DFT results

Formula; Symmetry; System; Method; Remark; Result; experimental value
GaCo4CuSe8; F-43m; -; Boltzmann equation in the hybrid HSE06; -; "relative weight of the Wigner coherence term in κ_lat at 300 K (BTE with the HSE06 hybrid functional) 1.73 %; ratio of maximum to minimum directional lattice thermal conductivity at 300 K from the Boltzmann transport equation with HSE06 1.00; lowest principal lattice thermal conductivity (LTC) at 300 K from an HSE06 phonon BTE calculation 13.77 W/mK; mean relative phonon linewidth at 300 K (HSE06) 0.7 %; κ_l,avg (HSE06, T = 300 K) 13.77 W/mK"; -
NbSc3O; Pm-3m; -; DFT (r2SCAN); -; total magnetic moment per atom 0.2 Bohr magnetons per atom; -
Fe6Co; R-3m; (01-15) surface; DFT (r2SCAN); -; work function φ 3.8 eV; -
Fe4NbMg; F-43m; -; DFT (r2SCAN); -; "density ρ 6.98 g/cc; energy relative to the most stable decomposition products 41 meV per atom; E_coh 4.44 eV atom⁻¹; density of states at the Fermi level 0.33 per eV per atom"; -
ZrSiO4; I41/amd; start: r²SCAN; GW (G0W0@r²SCAN); -; calculated energy band gap 7.3 eV; band gap 7.1 eV (estimate from synchrotron-excited luminescence spectra)
Sc4Os7Ge6; Im-3m; (110) surface; DFT (r2SCAN); -; surface energy σ 1.9 J m⁻²; -
Zn3Zr3N; Fd-3m; -; r²SCAN, for the best-conducting or the mean polarisation; above a zero of ε1 at 0.20 eV that is too damped to count; ħω_p of the lowest plasmon (most conductive polarisation or polarisation average) 15.23 eV; -
La2Cu2O5; Pbam; -; r²SCAN+U; -; "shear modulus 59 GPa; E 154 GPa"; -
Ti3Pb2O8; C2/m; -; DFT (r2SCAN); -; "density ρ 6.32 g/cc; energy relative to the most stable decomposition products 27 meV per atom; E_coh 5.95 eV atom⁻¹"; -
CrY2O6; I-42m; -; r²SCAN+U; -; static dielectric constant κ 12; -
SrWN3; P1; -; DFT (r2SCAN); -; "a-axis lattice thermal conductivity at 300 K (r2SCAN, phonon BTE) 9.44 W/mK; r2SCAN lattice thermal conductivity κ_L in the b direction at 300 K from the phonon Boltzmann equation 5.26 W/mK; c-axis lattice thermal conductivity at 300 K from the Boltzmann transport equation with r2SCAN 5.15 W/mK; Λ_50 at 300 K (phonon BTE, r2SCAN) 33.3 nm; isotopically pure average lattice thermal conductivity at 300 K (r2SCAN, BTE) 6.97 W/mK; four-phonon contribution to the total scattering rate of heat-carrying phonons at 300 K (BTE, r2SCAN) 7.5 %"; -
FeZr3N; Cmcm; -; DFT (r2SCAN); -; formation enthalpy -0.8 eV atom⁻¹; -
AlSiTe; P-3m1; -; DFT (r2SCAN); -; "shear modulus 17 GPa; E 41 GPa"; -
Ta2CN; P4/mmm; -; DFT (r2SCAN); -; "density ρ 14.84 g/cc; energy relative to the most stable decomposition products 177 meV per atom; E_coh 7.89 eV atom⁻¹; density of states at the Fermi level 0.36 per eV per atom"; -
Sc2OI3; C2/m; gap: own, wavelength: 193, period: 100, width: 30, height: 150; r²SCAN+rVV10, with independent particles; -; "thin-film refractive index (n) at λ = 193 nm 1.86; k (film, λ = 193 nm) 1.18"; -
Zr3HfC2(02-21); R-3m; -; DFT (r2SCAN); -; surface energy σ 2.3 J m⁻²; -
SrSe3; Aea2; -; hybrid DFT (HSE06); -; calculated minimum direct band gap 1.09 eV; -
ScCuBa2O4; P4/mmm; -; AMSET without the carriers' screening of phonons (r²SCAN's bands fitted to HSE06's, with spin-orbit coupling); -; "polar optical phonon (POP) fraction of intrinsic electron scattering at 300 K 98 %; thermoelectric power factor (PF) anisotropy ratio, best/worst axis, with electron doping optimised for the best axis (AMSET, T = 300 K) 2.6; peak n-type thermoelectric power factor S²σ at 300 K along the most favorable axis, from AMSET 2.4 μW/(cm K²); electrical conductivity at an electron concentration of 10¹⁹ cm⁻³ and 300 K (AMSET) 9 S/cm; electron mobility at n = 10¹⁹ cm⁻³ and 300 K (AMSET) 6 cm² V⁻¹ s⁻¹"; -
Al3AgAs2Te2(100); Fmm2; -; DFT (r2SCAN); -; surface energy σ 0.5 J m⁻²; -
ZnMgS2; P-4m2; -; r²SCAN+rVV10; -; "highest principal lattice thermal conductivity (LTC) at 300 K from an r2SCAN phonon BTE calculation 19.18 W/mK; κ_L enhancement of the isotopically pure crystal over natural abundance at 300 K in r2SCAN with van der Waals interactions 5.1 %"; -
Ge2Te3; C2/m; temperature: 300; r²SCAN+U+rVV10; -; "r²SCAN+U Boltzmann transport lattice thermal conductivity κ_lat along [001] at 300 K 0.34 W/mK; Δκ_L/κ_L on enriching every element to a single isotope (T = 300 K, r2SCAN+U+vdW) 1.5 %"; -
half-Heusler BiCuMg; -; -; DFT (PBEsol); -; formation enthalpy -0.1 eV atom⁻¹; -
HoHfB4; P6/mmm; -; isotropic Eliashberg theory in r²SCAN; -; T_c (isotropic Migdal–Eliashberg) 0.0 K; -
barium indate; Ima2; -; hybrid DFT (HSE06); -; calculated minimum direct band gap 2.19 eV; optical gap 2.94 eV (at an unstated temperature, by diffuse reflectance spectroscopy, on a polycrystal)